Within HSE06, AgCdGaTe2Se [Cc] is found to have a theoretical band gap of 1.0 eV.
Within PBEsol, neutral V(In) in Y6FeIn2 [P-62m] (27-atom supercell, elemental reference states) is found to have a formation energy of 2.1 eV.
Within r2SCAN+SOC, Zn substituting for Al in CoGa4Al [I4/mcm] (1 in 4) is found to have a density of states within about 0.4 eV of the Fermi level of 0.406 states/eV per atom.
HfZr2Rh3 [Immm] was studied in r²SCAN, where its formation energy equals -0.9 eV/atom.
Mo(Ti) (6-fold site) in Ti3AlN2 MAX phase (substitution level 1/24) was studied in r²SCAN, where its density of states within about 0.4 eV of the Fermi level equals 0.442 states/eV per atom.
Within r²SCAN, the (100) surface plane of Cd3STe2 [Imm2] (t_film = 11.1 Å) is found to have a surface energy of 0.3 J/m2.
An ultrathin sheet of GaAlSeS [P3m1] (thickness 1 layer) was studied in rVV10 (remark: doubtful), where its electron affinity equals 3.6 eV.
In(Si) in Y6Si2SbTe3 [P-1] (substitution level 1/6) was studied in r²SCAN, where its lattice constant a equals 4.295 Å, its lattice constant b equals 8.712 Å, its lattice constant c equals 9.696 Å, its mean distance from the doped site to its 6 nearest neighbours equals 3.013 Å and its change in volume per atom equals 0.988 %.
Within GAM, Si(Sb) in FrMnSb [P4/nmm] (substitution level 1/8) (remark: doubtful: it includes the strain energy of another functional's geometry) is found to have a substitution energy of 1.6 eV.
Within optB88-vdW, Cd(Al) (site 2 of 7) in MoAl4 [P1] (substitution level 1/24) is found to have a density of states within about 0.4 eV of the Fermi level of 0.402 states/eV per atom.
Within LDA, the (11-20) surface plane of Mg2YCu2Ge2 [R-3m] (t_film = 4.2 Å) is found to have a density of states within about 0.2 eV of the Fermi level of 0.534 states/eV per atom.
Zn(In) in MgSc2In [Cmcm] (substitution level 1/12) was studied in r²SCAN, where its substitution energy equals 0.7 eV.
Within HSE06, the (100) surface plane of CdHg2SeTe2 [Cmc21] (t_film = 6.7 Å) is found to have an electron affinity of 3.9 eV.
Within HISS, the (10-10) surface plane of NiIn6Bi2 [P-62m] (t_film = 6.9 Å) is found to have a theoretical band gap of 0.0 eV.
Within TASK, Sn(Cu) in CuO2F2 [C2/m] (Sn doping level: 25%) is found to have a theoretical gap between filled and empty levels of 0.000 eV.
LaBiIn2O6 [Pmn21] was studied in r²SCAN, where its energy of mixing from LaInO3 and BiInO3 in the Pnma structure equals 5.197 meV/atom.
Within PET-OMat-S (machine-learned potential), Sc(Mg) in Sr3Mg2Cu2As4 [P-3m1] (substitution level 1/8) is found to have a substitution energy of -0.4 eV.
Within AM05, neutral Ni(Ge) (site 2 of 3) in SrNiGe2 [P2/m] (32-atom supercell, elemental reference states) (remark: doubtful: it includes the strain energy of another functional's geometry) is found to have a formation energy of 1.1 eV.
Within r²SCAN, the (001) surface plane of TaNb2O6 [P42/mnm] (t_film = 13.1 Å) is found to have a surface energy of 1.3 J/m2.
Ge(C) in Nb2AuC [P63/mmc] (substitution level 1/8) was studied in r²SCAN, where its density of states within about 0.4 eV of the Fermi level equals 0.575 states/eV per atom.
In the lab, RuGe (P213) shows a band gap of 0.15 eV (B20 cubic, ceramic, electrical resistivity). Within PBEsol0, B20 RuGe [P213] is found to have a theoretical widest gap near the Fermi level of 1.242 eV and a theoretical gap between filled and empty levels of 1.242 eV.
Hf3Zr3Zn2O2 [Cm] was studied in r²SCAN, where its density equals 9.752 g/cm³, its mean distance to the nearest neighbour equals 2.372 Å, its lattice constant a equals 11.10 Å, its lattice constant b equals 3.380 Å, its lattice constant c equals 8.825 Å and its β of the conventional cell equals 90.05 °.
BaCaAu2Sb2 [C2/m] was studied in AK13, where its theoretical band gap equals 0.0 eV.
Within r²SCAN, Cs3InF4 [R3m] is found to have an elastic constant C44 of 9.79 GPa, a Poisson's ratio (Hill average) of 0.316, a longitudinal speed of sound in a polycrystal of 2.692 km/s, a transverse speed of sound in a polycrystal of 1.397 km/s and an elastic Debye temperature of 156.1 K.
Within HSE06, the (010) surface plane of Rb2Pd3S4 [Fddd] (t_film = 10.7 Å) is found to have a theoretical band gap of 0.0 eV.
The (11-20) surface plane of InAl3Sb4 [R3m] (t_film = 11.1 Å) was studied in HSE06, where its mean distance to the nearest neighbour equals 2.677 Å, its distance between the film's outermost nuclei equals 9.826 Å and its shortest distance between two atoms equals 2.635 Å.
Within BEEF-vdW, Rh2Pt3 [I4/mmm] is found to have a density of states within about 0.2 eV of the Fermi level of 1.846 states/eV per atom.
A (001) surface slab of NaSbS2 (≈11 Å thick, Na → Tl substitution at the outermost Na sites) was studied in PBEsol, where its ionization potential equals 4.2 eV.
The (100) surface plane of BaGa [I4/mmm] (t_film = 7.3 Å) was studied in r2SCAN+D4+SOC, where its work function equals 2.8 eV.
Within Stillinger-Weber (force field), Cd2ZnS2Te [P3m1] (remark: without LO-TO splitting) is found to have a highest zone-center phonon of 408 cm-1.
Within WC, the (001) surface plane of Ru2Si [C2/m] (t_film = 21.7 Å) is found to have a work function of 4.5 eV.
Within r²SCAN, the (100) surface plane of CaGa3Al [I4mm] (t_film = 6.5 Å) is found to have a surface energy of 0.8 J/m2.